Simulation summary

crystal & symmetry & functional & result & measured \\
\hline
hexagonal La2O3 & P-3m1 & r²SCAN+rVV10 & volume 16 Å³/atom & La2O3 (Ia-3): volume 18.62 Å³/atom (diffraction) \\
Pb2SnF6 & Imm2 & r²SCAN & electronic permittivity by r2SCAN 3.22 & - \\